Simulation summary

Au2Ni2Se5 [#29]
functional: r²SCAN+rVV10
magnetization M: 0.00 Bohr magnetons per atom

CuZn9O10 [Cm]
functional: r²SCAN+U+rVV10
theoretical density: 5.77 g/cc
energy above the lowest-energy combination of other phases: 38 meV atom⁻¹

FeYSi [#129], double counting: fixed, bands: r2scan, kelvin: 600
functional: r²SCAN+DMFT at 600 K with a fixed double counting, paramagnetic
charge gap of the paramagnetic DMFT solution: 0.0 eV
effective mass enhancement from dynamical mean-field theory: 1.20
Sommerfeld coefficient γ per formula unit from DMFT: 6.9 mJ/(mol K²)
largest long-lived local moment along one axis in paramagnetic DMFT: 0.20 Bohr magnetons
largest DMFT instantaneous on-site magnetic moment (z component): 1.65 Bohr magnetons

Ti2ON2 [#15]
functional: r2SCAN
theoretical density: 4.48 g/cc
energy above the lowest-energy combination of other phases: 112 meV atom⁻¹
cohesion energy: 6.44 eV atom⁻¹

GeNbO [#113]
functional: r2SCAN
ΔHf: -1.46 eV atom⁻¹

Co2BiYSe5 [#8]
functional: r²SCAN+rVV10
average volume per atom: 25.9 Å³ per atom

MnSrO2(100) surface [#33]
functional: r2SCAN
γ_surf: 0.80 J m-2

Nb2Pd3Ni3Li4O16 [#1]
functional: r²SCAN+U
theoretical density: 5.22 g/cc
energy above the lowest-energy combination of other phases: 38 meV atom⁻¹

WZrO4 [#12]
functional: r2SCAN
average volume per atom: 11.9 Å³ per atom

AlPO4 [#115]
functional: r2SCAN
r2SCAN high-frequency relative permittivity: 2.67
measured: AlPO4 (P3221): electronic permittivity = 2.32 (in the basal plane, optical value quoted from Weber's handbook)

AuLi8 [#139]
functional: r2SCAN
ΔHf: -0.17 eV atom⁻¹

Mo2Mn4Zn5Al2B2 [Cmmm]
functional: r2SCAN
magnetization M: 0.00 Bohr magnetons per atom

Ga8RhCo4Mn2 [#123]
functional: r2SCAN
highest magnetic moment on any atom: 3.55 Bohr magnetons
μ0M: 0.23 T
spin polarization ratio at the Fermi energy (absolute value): 35 %

Sn2InV9(110) surface [#63]
functional: r2SCAN
work function Φ: 4.44 eV

PtMn2SrTe6 [#164]
functional: r2SCAN
theoretical density: 6.07 g/cc
energy above the lowest-energy combination of other phases: 196 meV atom⁻¹
cohesion energy: 3.34 eV atom⁻¹
density of states at the Fermi level: 0.34 per eV per atom

LN-type SnZnO3(11-26) surface
functional: r2SCAN
remark: may be polar
γ_surf: 1.64 J m-2

Ba2Sr3B3O9Cl [#62]
functional: r2SCAN
theoretical density: 4.44 g/cc
energy above the lowest-energy combination of other phases: 53 meV atom⁻¹
cohesion energy: 6.07 eV atom⁻¹

rock salt LiF
functional: diffusion Monte Carlo on cohesion (with LDA's fixed nodes, against r²SCAN)
DMC correction to E_coh: 0.05 eV atom⁻¹

Li3As [#194]
functional: SCAN
ΔHf: -0.81 eV atom⁻¹
measured: formation enthalpy = -340 kJ/mol

Zr15N16(100) surface [#229]
functional: r2SCAN
γ_surf: 1.49 J m-2

MoCs2OCl5 [#63]
functional: r²SCAN+U+rVV10
rigidity modulus: 9 GPa
Young's modulus: 24 GPa

Ca4C3 [#7]
functional: r2SCAN
magnetization M: 0.00 Bohr magnetons per atom

Th2SrH6(0001) surface [#164]
functional: r2SCAN
γ_surf: 0.34 J m-2

Al2AuPd8 [#12]
functional: r2SCAN
magnetization M: 0.00 Bohr magnetons per atom